ordered InSe$_{0.75}$S$_{0.25}$ (R3m, no. 160), (0001) plane strained biaxially by -2.4%
functional: PBE0@PBE
theoretical E$_{g}$: 1.9 eV

ordered Ge$_{0.5}$Si$_{0.5}$C (P-6m2, no. 187)
functional: PBEsol+D3(BJ)
theoretical E$_{g}$: 1.2 eV

silver(II) oxide (P4$_{2}$/mmc, no. 131), (001) plane strained biaxially by -0.75%
functional: r2SCAN
theoretical E$_{g}$: 0.0 eV
measured: unstrained AgO (P21/c): band gap = 1.1 eV (upper end of a quoted experimental range)

ordered W$_{0.5}$Mo$_{0.5}$ (Cmmm, no. 65), (010) plane strained biaxially by -1%
functional: PW91
theoretical E$_{g}$: 0.0 eV

ordered GeSb$_{2}$Se$_{1.5}$Te$_{2.5}$ (R3m, no. 160)
functional: rev-vdW-DF2
theoretical E$_{g}$: 0.0 eV

HfZrO4 (P-4m2), -1.5% biaxial strain in the (001) plane
functional: rev-vdW-DF2
theoretical E$_{g}$: 4.4 eV

ordered LiTa$_{0.5}$Nb$_{0.5}$O$_{3}$ (P4/m, no. 83), at 8 GPa
functional: GW (G0W0 from PBE)
theoretical E$_{g}$: 3.2 eV

SiGeO4 (P1)
functional: PBE0@PBE
theoretical E$_{g}$: 7.1 eV